Simulation summary

We ran PBEsol on 4H-SiC (space group P63mc) (-4.5% biaxial strain in the (0001) plane) and found that its E_strain is 86.42 meV/atom and its mean in-plane stress σ_∥ (positive = tensile) is -32.20 GPa.

We ran PBEsol on ordered Ta₀.₂₅Nb₀.₇₅N (space group P6̄m2) (+1.5% uniaxial strain along [0001], other dimensions held) and found that its DOS near E_F (about ±0.2 eV) is 0.081 states/eV per atom, its E_strain is 5.626 meV/atom and its σ (uniaxial, tension positive) is 11.80 GPa.

When ordered ZnS₀.₇₅Se₀.₂₅ (space group Pm) is calculated with r2SCAN, the lowest Γ-point phonon frequency excluding acoustic modes (imaginary reported as negative) is 59.03 cm^-1, the ε_∞ (isotropic average) is 5.616 and the n_∞ (orientational average) is 2.370.

We ran PBE+U on LiNi₃F₇ (space group C2/c) and found that its volume per atom is 11.6 Å3/atom.

We ran PBE+D3(BJ) on TaMoS₂Se₂ (space group P6̄m2) (+3% biaxial strain in the (0001) plane) (remark: doubtful: the average over energy may be far from the value at the Fermi level itself, and can even change the other way) and found that its DOS near E_F (about ±0.2 eV) is 0.437 states/eV per atom.

We ran PBE on strontium germanate (space group R32) (at 15 GPa) (remark: without LO-TO splitting) and found that its maximum zone-center phonon frequency (no LO-TO splitting) is 790 cm^-1.

When ordered Si₀.₅Sn₀.₅ (space group Fm3̄m) (+1.5% biaxial strain in the (001) plane) is calculated with WC, the volume per atom is 22.4 Å3/atom.

We ran SevenNet-l3i5 (machine-learned potential) on Co3Pt2Ni3 (space group P-4m2) and found that its volume per atom is 12.1 Å3/atom.

When a two-dimensional structure of zirconium ditelluride (on the lattice of TiTe2) is calculated with PBE, the DOS near E_F (about ±0.2 eV) is 0.405 states/eV per atom.

We ran MACE-MPA-0 (machine-learned potential) on SrAl2HfO6 (space group P4/mmm) and found that its bulk modulus is 184 GPa.

When Cr (space group Im-3m) (at 3 GPa) is calculated with r2SCAN, the volume per atom is 11.1 Å3/atom. Experiment gives Cr (Im-3m) at ambient pressure a volume of 11.99 Å³/atom (diffraction).

When ordered Sn₀.₅Ge₀.₅Si₂N₄ (space group Pm) (-1% biaxial strain in the (001) plane) is calculated with PBEsol, the m_e* is 0.44 mₑ.

When In₂GeSiO₇ (space group Cm) (-1% biaxial strain in the (010) plane) is calculated with PBEsol, the E_strain is 1.276 meV/atom and the mean in-plane stress σ_∥ (positive = tensile) is -1.612 GPa.

When MgInGaO₄ (space group Imma) is calculated with LDA, the calculated minimum vertical band gap is 2.175 eV.

When HfZr2CN2 (space group P3m1) is calculated with PET-OMAD-S (machine-learned potential) (remark: without LO-TO splitting), the maximum zone-center phonon frequency (no LO-TO splitting) is 601 cm^-1.

We ran PBE on titanium oxydifluoride (space group P4/mmm) and found that its volume per atom is 14.4 Å3/atom.